Calculated properties

When bismuth oxide fluoride (P$\bar{4}$3m) is calculated with DFT-PBEsol, the average volume per atom is 15.0 Å³ per atom. Experimentally, BiOF (P4/nmm) has a volume of 14.66 Å³/atom (diffraction). When Pt2In2Pb (P63/mmc) is calculated with DFT-r2SCAN, the average volume per atom is 22.2 Å³ per atom. When InHfS$_{2}$ (R$\bar{3}$m) is calculated with DFT-r2SCAN, the average volume per atom is 24.0 Å³ per atom. We ran DFT-r2SCAN on Rh$_{2}$Ir$_{2}$Pt (C2/m) and found that its average volume per atom is 14.2 Å³ per atom.